First-principles data

Within r²SCAN, the (110) surface of Rb3RhH6 [Fm-3m] (12.2 Å film) is found to have a calculated smallest direct gap of 2.546 eV. Within HSE06, a (110) slab of TlFrCl₃ [No. 225] (7.8 Å slab) is found to have a calculated smallest direct gap of 3.311 eV. Within HSE06+D3, Bi2S2Se [R-3m] is found to have a calculated smallest direct gap of 1.528 eV. A 2D slab of BSe [No. 42] (thickness of 3 layers) was studied in LDA, where its calculated smallest direct gap equals 2.748 eV. A (100) surface slab of TiGeO₄ (thickness ≈ 9 Å, indices referred to the ordered cell, Sn substituted for the outermost Ti) was studied in PBEsol, where its calculated smallest direct gap equals 1.781 eV. The (100) surface of Na2CdGeO4 [I-4] (10.3 Å film) was studied in HSE06, where its calculated smallest direct gap equals 3.314 eV. A 2D slab of MoTe₂ [No. 187] (thickness of 2 layers) was studied in HISS, where its calculated smallest direct gap equals 1.467 eV and its hole mass (harmonic mean over directions) equals 0.521 m_e. Experimentally, bulk MoTe2 (P63/mmc) has a smallest direct gap of 1.03 eV (room-temperature photoluminescence). A (101) slab of ordered PbSe₀.₅Te₀.₅ [No. 129] (8.4 Å slab) was studied in TASK, where its calculated smallest direct gap equals 1.456 eV. Experiment gives bulk PbSe0.5Te0.5 (alloy, Fm-3m) a band gap of 0.3 eV (300 K, optical gap).